Calculated properties

K2HgC4N4 (Fd-3m) was studied in SCAN, where its bulk modulus equals 18 GPa. Within DFT-PBEsol, ZnErCsSe3 (Cmcm) is found to have a formation energy of -1.42 eV per atom. When Mo2Hf (Fd-3m) is measured, a = 7.56 Å (C15 Cu2Mg type). Within PBE+D3, C15 Mo2Hf is found to have a lattice constant a of 7.505 Å. In experiments on Bi4Ge3O12 (I-43d), the volume is 15.22 Å³/atom (diffraction). BGO (Bi4Ge3O12) was studied in DFT-HSE06, where its volume equals 15.7 Å³ per atom.